HfTi2Pt4As4 (space group I-42m) | r²SCAN | volume 19.5 Å³/atom
RbAcTe2 (space group P63/mmc) | GGA-PBEsol | volume 42.1 Å³/atom
GaIn4As3Bi2 (space group R3m) | HSEsol | volume 30.0 Å³/atom
TaIr (space group Cmmm) | r²SCAN | volume 16.0 Å³/atom [lab value: TaIr (Pmma): volume = 15.47 Å³/atom (diffraction)]
YPt2Zn (space group P4/mmm) | AM05 | volume 16.9 Å³/atom
Ba3Hf2TiP6 (space group C2/m) | GGA-PBEsol | volume 23.0 Å³/atom
wurtzite gallium phosphide | GFN1-xTB (tight binding) | volume 22.5 Å³/atom [lab value: GaP (F-43m): volume = 20.24 Å³/atom (diffraction)]
InAl3N3P (space group Amm2) | vdW-DF2 | volume 14.7 Å³/atom